PBEsol predicts that TiNbCN (#99) has a DOS within ~0.2 eV of E_F of 0.388 states/eV per atom, a Hill shear modulus of 195.3 GPa, a Young's modulus (Voigt–Reuss–Hill average) of 482.8 GPa, a stiffness matrix element C11 of 542.4 GPa, a stiffness matrix element C12 of 244.3 GPa and a stiffness matrix element C13 of 121.9 GPa. As measured, TiNbCN (alloy, Fm-3m) has a Young's modulus of 460 GPa (sound velocity).
TM predicts that MgWRh2 (P4/mmm) has a DOS within ~0.2 eV of E_F of 0.596 states/eV per atom and a mean magnitude of the group velocity on the Fermi surface of 5.640 10⁵ m/s.
MS-PBEl gives Ti₂MoAl₂ (#38) a DOS within ~0.2 eV of E_F of 0.688 states/eV per atom.
vdW-DF-cx gives CoNiCuSn₂ (#156) (ε_biax = +1% in the (11-20) plane) a DOS within ~0.2 eV of E_F of 0.613 states/eV per atom, a strain-induced change in total energy of 2.214 meV atom⁻¹ and a mean in-plane stress (negative in compression) of 2.133 GPa.
r²SCAN gives La₂Pd₂GaAs (#187) a DOS within ~0.2 eV of E_F of 0.741 states/eV per atom, a direction-averaged Drude plasma frequency of 3.431 eV, an intraband plasma frequency ω_p (E ∥ ab) of 3.756 eV, a ħω_p,c of 2.666 eV, a direction-averaged ρλ of 17.71 10⁻¹⁶ Ω m² and a resistivity–mean free path product in the basal plane of 17.46 10⁻¹⁶ Ω m².
LDA predicts that vanadium aluminium carbide MAX phase (#194) (-1% strain applied along the [11-20] axis) has a DOS within ~0.2 eV of E_F of 0.538 states/eV per atom, a strain-induced change in total energy of 1.304 meV atom⁻¹ and a stress along the uniaxial loading direction (positive for tension) of -3.426 GPa.
HSE06 predicts that Y3Ru2Ni (P4/mmm) has a DOS within ~0.2 eV of E_F of 0.275 states/eV per atom.
MS-PBEl predicts that CaLa₂Au (#166) has a DOS within ~0.2 eV of E_F of 1.333 states/eV per atom and a mean magnitude of the group velocity on the Fermi surface of 2.107 10⁵ m/s.
HSEsol gives TiV₂MoN₄ (#156) a DOS within ~0.2 eV of E_F of 0.345 states/eV per atom.
HSE03+SOC gives Ta2RuCN2 (Pm) a DOS within ~0.2 eV of E_F of 0.342 states/eV per atom.
r²SCAN gives nickel trialuminide (#47) a DOS within ~0.2 eV of E_F of 0.397 states/eV per atom, a Hill shear modulus of 48.00 GPa, a Young's modulus (Voigt–Reuss–Hill average) of 127.8 GPa, a Poisson's ratio (Hill) of 0.331, a v_L (polycrystal) of 6.707 km/s and a polycrystalline transverse sound velocity of 3.373 km/s. Experimentally, NiAl3 (Pnma) has a Young's modulus of 138 GPa (single crystal, whisker, along its axis, median).
PBEsol predicts that SrAu₂SiSSe₃ (#1) (keeping the SrAg₂SiSSe₃ lattice) has a DOS within ~0.2 eV of E_F of 0.040 states/eV per atom.
r²SCAN+rVV10 predicts that Hf4AgSnN2 (P-6m2) has a DOS within ~0.2 eV of E_F of 0.351 states/eV per atom.
r²SCAN gives SnMo2CGe2 (I-4m2) a DOS within ~0.2 eV of E_F of 0.538 states/eV per atom, a Hill shear modulus of 16.71 GPa, a Young's modulus (Voigt–Reuss–Hill average) of 47.31 GPa, a stiffness matrix element C11 of 88.93 GPa, a stiffness matrix element C12 of 85.07 GPa and a stiffness matrix element C13 of 87.99 GPa.
LDA predicts that W₄Rh (#139) has a DOS within ~0.2 eV of E_F of 1.291 states/eV per atom.
r²SCAN predicts that Ni₆Ge₂Si (#189) (ε_biax = +2% in the (0001) plane) has a DOS within ~0.2 eV of E_F of 0.361 states/eV per atom.
HSE06 predicts that GaAl₂Sb₃ (#71) has a DOS within ~0.2 eV of E_F of 0.324 states/eV per atom.
r²SCAN gives PtNi (#166) a DOS within ~0.2 eV of E_F of 0.609 states/eV per atom, a mean magnitude of the group velocity on the Fermi surface of 5.553 10⁵ m/s, a spin polarisation in the vicinity of the Fermi level of -41.42 % and a highest spin magnetic moment among all atomic sites of 0.987 μ_B. Experimentally, Ni0.5Pt0.5 (alloy, Fm-3m) has an ordered moment of 0.28 μB (for Ni, magnetic diffuse neutron scattering).
PBEsol predicts that HfAuCuZn (F-43m) has a DOS within ~0.2 eV of E_F of 0.358 states/eV per atom, a mean magnitude of the group velocity on the Fermi surface of 5.955 10⁵ m/s, a Hill shear modulus of 24.38 GPa, a Young's modulus (Voigt–Reuss–Hill average) of 69.42 GPa, a stiffness matrix element C11 of 161.9 GPa and a stiffness matrix element C12 of 146.9 GPa.
HSE06 predicts that ScAgAu (#107) has a DOS within ~0.2 eV of E_F of 0.286 states/eV per atom, a mean magnitude of the group velocity on the Fermi surface of 6.741 10⁵ m/s, a Hill shear modulus of 48.28 GPa, a Young's modulus (Voigt–Reuss–Hill average) of 126.2 GPa, a stiffness matrix element C11 of 138.9 GPa and a stiffness matrix element C12 of 105.2 GPa.
r²SCAN+rVV10 predicts that La₂Ir₂Ni (#71) (ε_biax = +4.5% in the (001) plane) has a DOS within ~0.2 eV of E_F of 0.491 states/eV per atom, a strain-induced change in total energy of 53.96 meV atom⁻¹ and a mean in-plane stress (negative in compression) of 8.671 GPa.
LDA predicts that TiVPd2Si4 (P4/mmm) has a DOS within ~0.2 eV of E_F of 0.633 states/eV per atom.
optB88-vdW gives Ba₂CuZnAl₂ (#187) a DOS within ~0.2 eV of E_F of 1.038 states/eV per atom.
HSE06 predicts that NiCo₂Si₂ (#156) has a DOS within ~0.2 eV of E_F of 0.249 states/eV per atom, a Hill shear modulus of 91.21 GPa, a Young's modulus (Voigt–Reuss–Hill average) of 240.3 GPa, a stiffness matrix element C11 of 368.0 GPa, a stiffness matrix element C12 of 211.3 GPa and a stiffness matrix element C13 of 90.23 GPa.
LDA gives α-titanium (-0.5% strain applied along the [11-20] axis) a DOS within ~0.2 eV of E_F of 1.219 states/eV per atom, a mean magnitude of the group velocity on the Fermi surface of 2.564 10⁵ m/s, a strain-induced change in total energy of 0.154 meV atom⁻¹ and a stress along the uniaxial loading direction (positive for tension) of -0.445 GPa.
PBEsol predicts that YGe₃ (#63) (-1% strain applied along the [010] axis) has a DOS within ~0.2 eV of E_F of 0.320 states/eV per atom, a strain-induced change in total energy of 0.787 meV atom⁻¹ and a stress along the uniaxial loading direction (positive for tension) of -1.242 GPa.
optB86b-vdW gives TiAgZnCd (P4mm) (on the lattice of TiAgZnIn) a DOS within ~0.2 eV of E_F of 0.766 states/eV per atom and a mean magnitude of the group velocity on the Fermi surface of 3.844 10⁵ m/s.
PBEsol gives ZnCP₂ (#166) a DOS within ~0.2 eV of E_F of 0.386 states/eV per atom and a mean magnitude of the group velocity on the Fermi surface of 7.053 10⁵ m/s.
r²SCAN gives Cu3Au-type Pt₃Pb a DOS within ~0.2 eV of E_F of 0.282 states/eV per atom and a mean magnitude of the group velocity on the Fermi surface of 3.034 10⁵ m/s.
LDA predicts that CoRu7 (Fm-3m) has a DOS within ~0.2 eV of E_F of 0.960 states/eV per atom.
PBEsol gives HfPt₂Au (#139) (ε_biax = +1% in the (001) plane) a DOS within ~0.2 eV of E_F of 0.285 states/eV per atom, a mean magnitude of the group velocity on the Fermi surface of 6.874 10⁵ m/s, a strain-induced change in total energy of 2.782 meV atom⁻¹ and a mean in-plane stress (negative in compression) of 2.776 GPa.
HSE03 predicts that Rh2In3 (P-3m1) (at 8 GPa) has a DOS within ~0.2 eV of E_F of 0.517 states/eV per atom.